When calcite LuBO3 (R-3c) is calculated with PBE0, the computed smallest valence-to-conduction band separation at the same k-point is 8.01 eV, the mass per unit volume is 6.83 g/cm³ and the decomposition energy (negative if stable) is 18 meV/atom. Experiment gives LuBO3 (phase not stated) a density of 6.9 g/cm³.
We ran r²SCAN on BaCa(SO4)2 (P321) and found that its computed smallest valence-to-conduction band separation at the same k-point is 6.20 eV.
When MgAu2O6 (P-31m) is calculated with HSE06, the computed smallest valence-to-conduction band separation at the same k-point is 2.65 eV.
We ran HSE06 on HgZn2F6 (Pnnm) and found that its computed smallest valence-to-conduction band separation at the same k-point is 3.88 eV.
We ran HSE06 on TlLu2CuS4 (R3m) and found that its computed smallest valence-to-conduction band separation at the same k-point is 2.93 eV.
We ran HSE06 on ordered KI0.5Br1.5 (R-3m) and found that its computed smallest valence-to-conduction band separation at the same k-point is 2.90 eV.
When LiCuO2 (Fd-3m) is calculated with r²SCAN, the computed smallest valence-to-conduction band separation at the same k-point is 1.41 eV.
When TlAuCl2 (I4/mcm) is calculated with HSE06, the computed smallest valence-to-conduction band separation at the same k-point is 1.92 eV.
When Tl5Tm2Bi3Te10 (R-3m) is calculated with HSE06 (remark: 4f levels left out), the computed smallest valence-to-conduction band separation at the same k-point is 0.78 eV.
We ran r²SCAN on RbLuCdF6 (P-3) and found that its computed smallest valence-to-conduction band separation at the same k-point is 5.19 eV.
When Hg5Al2Br8 (P-1) is calculated with r2SCAN+D4, the computed smallest valence-to-conduction band separation at the same k-point is 1.09 eV.
We ran HSE06 on RbKLaNbO5 (P4/nmm) and found that its computed smallest valence-to-conduction band separation at the same k-point is 5.18 eV and its mass per unit volume is 4.62 g/cm³.
We ran HSE06 on Cs2Li2Al3Cl13 (P1) and found that its computed smallest valence-to-conduction band separation at the same k-point is 6.49 eV.
We ran r2SCAN+rVV10 on SrNi3O6 (Cm) and found that its computed smallest valence-to-conduction band separation at the same k-point is 0.74 eV.
When hexasodium disilicate (Na6Si2O7) (P1) is calculated with HSE06, the computed smallest valence-to-conduction band separation at the same k-point is 4.76 eV.
When MgHPO4 (P21) is calculated with HSE06, the computed smallest valence-to-conduction band separation at the same k-point is 7.63 eV.
When rubidium tantalate (RbTaO3) (R-3) is calculated with HSE06, the computed smallest valence-to-conduction band separation at the same k-point is 6.01 eV.
When CeBiNSe2 (P4/nmm) is calculated with HSE06, the computed smallest valence-to-conduction band separation at the same k-point is 1.01 eV.
When NaZn(SO4)F (C2/c) is calculated with HSE06, the computed smallest valence-to-conduction band separation at the same k-point is 6.60 eV, the mass per unit volume is 3.57 g/cm³ and the decomposition energy (negative if stable) is -2 meV/atom.
We ran r²SCAN on sodium tetrahydroaluminate (NaAlH4) (I41/amd) and found that its computed smallest valence-to-conduction band separation at the same k-point is 4.73 eV.
When KNiO2 (P212121) is calculated with r2SCAN+U, the computed smallest valence-to-conduction band separation at the same k-point is 1.86 eV.
When BeCN2 (I-4m2) is calculated with HSE06, the computed smallest valence-to-conduction band separation at the same k-point is 5.53 eV.
We ran r2SCAN+U on Mn9O8F2 (C2) and found that its computed smallest valence-to-conduction band separation at the same k-point is 1.19 eV.
We ran HSE06 on KBiSe2 (C2/c) and found that its computed smallest valence-to-conduction band separation at the same k-point is 2.04 eV. In experiments on KBiSe2 (alloy, Fm-3m), the band gap is 0.84 eV (diffuse reflectance).